crystal	symmetry	system	functional	remark	result	lab value
Cu1 In1 Mn1 O4	P2/m, no. 10	-	r²SCAN+U	-	mean atomic volume 11.6 Å3/atom	-
Nb1 S1 V2	Cmcm, no. 63	(021)-oriented surface	DFT (r2SCAN)	-	γ_surf 2.12 J/m2	-
Co9 Cu3 O16	P-4, no. 81	-	r²SCAN+U	-	mass density 5.99 g/cc; energy relative to competing phases 80 meV atom⁻¹	-
Ge1 Mn2 Sn1	Pmmn, no. 59	-	DFT (r2SCAN)	-	largest local moment 3.40 μ_B; μ0M 1.00 T; magnitude of the spin polarization at the Fermi level 4 %; energy change from FM to the most stable non-FM ordering 25 meV per magnetic atom	-
Co2 Ni1	P-3m1, no. 164	transition: Curie	r²SCAN linear response, Monte Carlo	-	Curie point from linear-response theory 1821 K	-
Mo1 O7 Sb1 Y1	P6_3mc, no. 186	-	r²SCAN+rVV10	-	mean atomic volume 16.1 Å3/atom	-
CuAl2-type FeGe2	-	-	OFR2	-	mean atomic volume 13.9 Å3/atom	-
Bi1 Ga1 O3	C2/c, no. 15	-	DFT (r2SCAN)	-	K0 123 GPa	-
SrGe4	R-3m	-	DFT (r2SCAN)	-	theoretical bandgap energy 0.00 eV	-
Mo5 S16	P1, no. 1	-	hybrid DFT (HSE06)	-	theoretical minimum direct energy gap 2.06 eV; theoretical band-gap energy (incl. SOC) 1.93 eV	-
Li3 Nb1 O4	P4_122, no. 91	-	DFT (r2SCAN)	-	mass density 3.98 g/cc; energy relative to competing phases -30 meV atom⁻¹; cohesive energy (E_coh) 5.44 eV per atom	-
Ba4CuInBi4	I222	-	DFT (r2SCAN)	-	mean atomic volume 39.0 Å3/atom	-
Mn5CP2	C2/m	-	r²SCAN+rVV10	the magnetic order is undecided	magnetic moment 1.52 μB per atom	-
Ba2 Lu1 O5	Cm, no. 8	-	DFT (r2SCAN)	the magnetic order is undecided	magnetic moment 0.12 μB per atom	-
C28H2O10N28S4	P-1, no. 2	-	G0W0 with the Bethe-Salpeter equation (from r²SCAN)	-	theoretical optical bandgap at the G0W0/BSE level 2.85 eV; lowest direct exciton energy (G0W0+BSE) 2.89 eV; theoretical exciton binding energy included in the optical gap 0.24 eV; lowest singlet exciton binding energy based on G0W0 quasiparticle energies 0.24 eV	-
Ti7MnAl24	Pm-3m	-	DFT (r2SCAN)	-	mass density 3.49 g/cc; energy relative to competing phases 39 meV atom⁻¹; cohesive energy (E_coh) 4.20 eV per atom; electronic DOS g(EF) 0.45 per eV per atom	-
Fe3Co3C	Pbcm	-	DFT (r2SCAN)	-	formation energy 0.14 eV per atom	-
Mn1 O1	P6_3/mmc, no. 194	-	r²SCAN+U	-	mean atomic volume 11.0 Å3/atom	Mn1 O1 (Fm-3m): volume 10.96 Å³/atom (diffraction)
SrAuSnF7	Ima2	-	r²SCAN+rVV10	-	magnetic moment 0.00 μB per atom	-
Ba1 Cr1 Mn1 O6	P2_1/m, no. 11	-	r²SCAN+U	-	mean atomic volume 14.2 Å3/atom	-
Bi9 Co2 La9	I4/mmm, no. 139	double counting: fixed, bands: r2scan, kelvin: 600	r²SCAN+DMFT at 600 K with a fixed double counting	-	magnetic-ion PDOS normalized to the total DOS at the poorer DMFT gap edge (0 when the gap is absent or determined by a wide band) 0.00 %	-
Co1 Ga2 Pt1 Te6	P2_1/m, no. 11	-	r²SCAN+rVV10	-	formation energy -0.34 eV per atom	-
Cr2 H5 Mn3	I4/mmm, no. 139	double counting: fixed, bands: r2scan, kelvin: 600	r²SCAN+DMFT at 600 K with a fixed double counting	-	magnetic-ion PDOS normalized to the total DOS at the poorer DMFT gap edge (0 when the gap is absent or determined by a wide band) 0.00 %	-
BaYFe4Si4	P4/mmm	-	DFT (r2SCAN)	-	largest local moment 2.04 μ_B; μ0M 0.00 T; magnitude of the spin polarization at the Fermi level 0.00 %; energy change from FM to the most stable non-FM ordering -26.6 meV per magnetic atom	-
Ga2 N4 Si1 Zn1	Pna2_1, no. 33	-	DFT (r2SCAN)	-	mass density 5.56 g/cc; energy relative to competing phases 22 meV atom⁻¹; cohesive energy (E_coh) 4.66 eV per atom	-
C1 Th1	P6_3/mmc, no. 194	-	DFT (r2SCAN)	-	formation energy -0.38 eV per atom	C1 Th1 (Fm-3m): formation enthalpy -123.8 kJ/mol (298 K, standard enthalpy of formation)
Mn3 Pd1	P6_3/mmc, no. 194	(10-11)-oriented surface	DFT (r2SCAN)	-	γ_surf 1.73 J/m2	-
Sc2InN2	R3m	-	DFT (r2SCAN)	-	formation energy -1.41 eV per atom	-
AlGe3MoN5	P63mc	-	DFT (r2SCAN)	-	mass density 5.53 g/cc; energy relative to competing phases 156 meV atom⁻¹; cohesive energy (E_coh) 4.86 eV per atom; electronic DOS g(EF) 0.24 per eV per atom	-
Li2Ti2VN5	C2	-	DFT (r2SCAN)	-	magnetic moment 0.00 μB per atom	-
Mg4(BH4)(BO3)2F	C2	-	r²SCAN+rVV10	-	modulus of rigidity (G) 14 GPa; elastic modulus (E) 40 GPa	-
Cl1 F3 Tc1	Cmm2, no. 35	-	r²SCAN+rVV10	-	mean atomic volume 15.8 Å3/atom	-